Within GGA-PBEsol, rhombohedral CaFe2ZrO6 [R32, no. 155] is found to have a calculated band gap of 0.00 eV.
hexagonal MgCd2S3 [P6_3mc, no. 186] (at 1.5 GPa) was studied in TPSS, where its calculated band gap equals 1.89 eV.
orthorhombic CuO [Cmce, no. 64] (+1.2% equibiaxial strain in (001)) was studied in rev-vdW-DF2, where its calculated band gap equals 0.00 eV.
Within HSE06@PBE, Pb2BiTaO6 [Amm2] is found to have a calculated band gap of 2.70 eV.
A two-dimensional structure of SnSb2Se2Te2 was studied in HSE06@PBE, where its calculated band gap equals 0.63 eV.
Within RPBE, halite (NaCl) is found to have a calculated band gap of 5.09 eV. In experiments on NaCl (Fm-3m), the band gap is 8.81 eV.
InGaO3 [R3c] was studied in HSE06@PBE, where its calculated band gap equals 3.35 eV. As measured, InGaO3 (β-Ga2O3 type, C2/m) has a band gap of 3.3 eV (approximate).
Within GGA-PBEsol, FeSi-type RuSi [P2_13, no. 198] (at 6 GPa) is found to have a calculated band gap of 0.23 eV. When RuSi (P213) at ambient pressure is measured, the band gap is 0.31 eV (activated resistivity).
Within GGA-PBE, trigonal GeSi2 [P-3m1, no. 164] (-2.4% uniaxial strain parallel to [1-100]) is found to have a calculated band gap of 0.22 eV.
Within DFT-LDA, hexagonal Mo2SSe3 [P-6m2, no. 187] is found to have a calculated band gap of 0.34 eV.
Within r²SCAN, tetragonal ZrO2 [P4_2/nmc, no. 137] (+2% equibiaxial strain in (110), other strain components zero) is found to have a calculated band gap of 4.60 eV. Experimentally, unstrained ZrO2 (tetragonal, P42/nmc) has a band gap of 5.8 eV.
Within GGA-PBE, monoclinic ZrTi2NbSi8 [Pm, no. 6] (uniaxial ε_[100] = +2%, ε⊥ = 0) is found to have a calculated band gap of 0.00 eV.
Within HSEsol, rock salt CdTe [Fm-3m, no. 225] (using the HgTe cell parameters) is found to have a calculated band gap of 0.00 eV. Experimentally, unstrained CdTe (zinc blende, F-43m) has a band gap of 1.5 eV.
C11b Ti2Pd was studied in MS2, where its calculated band gap equals 0.00 eV.
Within GW (G₀W₀@PBE), trigonal Ga2AlPAs2 [P3m1, no. 156] is found to have a calculated band gap of 1.60 eV.
Within HSE06@PBE, rhombohedral Hf3Sn3N8 [R-3m, no. 166] is found to have a calculated band gap of 1.33 eV.
monoclinic MnNiV2O7 [C2, no. 5] was studied in HSE (remark: not the ground state), where its calculated band gap equals 1.61 eV.
MgLa2O4 [I4/mmm] was studied in GW (G₀W₀@PBE), where its calculated band gap equals 3.96 eV.
trigonal Ga2AlAs3 [P3m1, no. 156] (+2% uniaxial strain parallel to [11-20]) was studied in GGA-PBEsol, where its calculated band gap equals 0.55 eV.
Within WC, tetragonal SnPb2Ge3 [I-4m2, no. 119] is found to have a calculated band gap of 0.00 eV.
monoclinic LaCN2Cl [P2_1/m, no. 11] was studied in HSE, where its calculated band gap equals 4.75 eV.
hexagonal AuSn [P6_3/mmc, no. 194] (using the PtSn cell parameters) was studied in GGA-PBE, where its calculated band gap equals 0.00 eV. As measured, unstrained AuSn (B8_1, P63/mmc) has a band gap of 0 eV (a metal, no gap).
monoclinic Y2TaNbO8 [P2, no. 3] (at 8 GPa) was studied in PBE0@PBE, where its calculated band gap equals 6.33 eV.
FeNiP2Cl2 [Pm] (at 6 GPa) was studied in GGA-PBEsol, where its calculated band gap equals 0.00 eV.